DFT results

formula	space group	case	functional	remark	result	lab value
cubic perovskite O₃PbTi	-	-	DFT (LDA)	-	volume per atom 11.8 Å3/atom	O3PbTi (P4mm): volume = 12.66 Å³/atom (90 K, diffraction)
trigonal Se	#152	+1.5% uniaxial strain along [11-20]	rev-vdW-DF2	without LO-TO splitting	highest Γ-point phonon frequency 198 cm^-1	unstrained Se (trigonal, P3121): highest zone-centre phonon = 233 cm⁻¹ (vibrational spectroscopy)
zinc-blende GaN	#216	-0.8% uniaxial strain along [110]	hybrid DFT (HSE06)	-	computed lowest direct band-gap energy E_dir 3.048 eV; direction-averaged hole mass m_h (harmonic mean) 0.410 m₀; strain energy per atom 0.720 meV/atom; tension-positive uniaxial stress -2.452 GPa	unstrained GaN (hexagonal, P63mc): hole mass = 0.6 m_e (298 K); unstrained GaN (zincblende, F-43m): band gap = 3.24 eV (300 K, direct)
Ag₃Cu₄Rh	#10	+1.6% biaxial strain in the (001) plane	DFT (r2SCAN)	-	D(E) averaged from about 0.2 eV below to about 0.2 eV above E_F 0.473 states/eV per atom; strain energy per atom 5.457 meV/atom; mean in-plane normal stress in the tension-positive convention 3.634 GPa	-
MgTlO6Cl	P312	-	DFT-PBEsol	-	compression modulus 115 GPa	-
CrHfNaTe₄	#8	spins alternating (010) planes	DFT-PBEsol	doubtful: the gap is so narrow that the bands may be crossed or inverted	computed E_g 0.06 eV	-
Cd₃PbS₄	#6	+1.5% biaxial strain in the (001) plane	TM	doubtful: it relaxed to a cell whose proportions differ from the given one's by over 8%	average electron effective mass 0.36 m₀	-
AgTe₄W₂	#156	-	hybrid DFT (HSE06)	-	computed E_g 0.00 eV	-
ordered Sn₁.₅Ge₃.₅C	#8	-	PET-OMAD-S (machine-learned potential)	doubtful: it relaxed to a cell whose proportions differ from the given one's by over 8%; without LO-TO splitting	highest Γ-point phonon frequency 690 cm^-1	-
Ga₂Mg₂S₅	#164	+1% biaxial strain in the (0001) plane	HSE06+D3	-	computed lowest direct band-gap energy E_dir 2.325 eV; strain energy per atom 1.744 meV/atom; mean in-plane normal stress in the tension-positive convention 1.492 GPa	-
CaMgPH	P63mc	-	RS-DDH	-	computed E_g 2.13 eV	-
Bi₂CN₂O₂	#164	-	SCAN	-	onset energy of strong light absorption (abs. coeff. 10/μm) 2.718 eV; reflectance (589 nm) 22.45 %; n(589 nm) 2.801; extinction coefficient κ (λ = 589 nm) 0.000; n(193 nm) 1.566; extinction coefficient κ (λ = 193 nm) 1.669	-
Ag₃S₃TeV	#160	-	DFT (r2SCAN)	-	computed lowest direct band-gap energy E_dir 1.044 eV	-
BiO₂Y₂	#139	+1.2% uniaxial strain along [100]	MACE-MPA-0 (machine-learned potential)	-	volume per atom 20.6 Å3/atom	-
α-V2O5	Pmmn	-	rev-vdW-DF2	-	onset energy of strong light absorption (abs. coeff. 10/μm) 2.281 eV; reflectance (589 nm) 28.67 %; n(589 nm) 3.303; extinction coefficient κ (λ = 589 nm) 0.071; n(193 nm) 1.974; extinction coefficient κ (λ = 193 nm) 1.821	refractive index = 2.42
As2Ge3S3Te3	R3m	-	hybrid DFT (HSE06)	doubtful: it includes the strain energy of another functional's geometry	heat of formation 0.00 eV/atom	-